{"formula": "monoclinic Ca7ZnSc16Se32", "sg": "C2/m, #12", "xc": "HSEsol", "calculated bandgap energy [eV]": 1.43}
{"formula": "monoclinic Zr3SnO8", "sg": "P2, #3", "xc": "G0W0 with spin-orbit coupling", "calculated bandgap energy [eV]": 5.68}
{"formula": "monoclinic Ti7SiO16", "sg": "Pc, #7", "xc": "HSE", "calculated bandgap energy [eV]": 3.96}
{"formula": "orthorhombic CaY2S4", "sg": "Pnma, #62", "xc": "DD-r2SCANH with spin-orbit coupling", "calculated bandgap energy [eV]": 2.99}
{"formula": "tetragonal Pb4Sn11MoTe16", "sg": "I4/mmm, #139", "xc": "HSE", "calculated bandgap energy [eV]": 0.00}
{"formula": "monoclinic K2SnBr6", "xc": "HSE", "calculated bandgap energy [eV]": 2.82}
{"formula": "tetragonal HfSiO4", "sg": "I4_1/amd, #141", "expt.": "HfSiO4 (amorphous): band gap 6.0 eV", "xc": "HSE", "calculated bandgap energy [eV]": 7.27}
{"formula": "AgSe2", "sg": "Pa-3", "xc": "HSE", "calculated bandgap energy [eV]": 0.00}
{"formula": "orthorhombic Mg2InPN4", "sg": "Pmn2_1, #31", "xc": "r2SCANh", "calculated bandgap energy [eV]": 3.15}
{"formula": "cubic Sc6In2O", "sg": "Fm-3m, #225", "xc": "r2SCAN+rVV10", "calculated bandgap energy [eV]": 0.00}
{"formula": "tetragonal ThNi2Sn2", "sg": "P4/nmm, #129", "xc": "r²SCAN", "calculated bandgap energy [eV]": 0.00}
{"formula": "monoclinic Ca2V2O7", "sg": "P2_1/c, #14", "expt.": "Ca2V2O7 (P-1): band gap 2.67 eV (powder, UV-visible absorption edge)", "xc": "HSE", "calculated bandgap energy [eV]": 5.01}
{"formula": "Lu2HgO4", "sg": "C2/m", "xc": "HSE", "calculated bandgap energy [eV]": 3.55}
{"formula": "luzonite-type In0.25Ga0.75P", "sg": "P-43m, #215", "xc": "HSE", "calculated bandgap energy [eV]": 2.09}
{"formula": "La3SnO6", "sg": "R-3", "xc": "HSE", "calculated bandgap energy [eV]": 3.31}
{"formula": "Ge2Nb2O7", "sg": "P21", "xc": "HSE", "calculated bandgap energy [eV]": 2.70}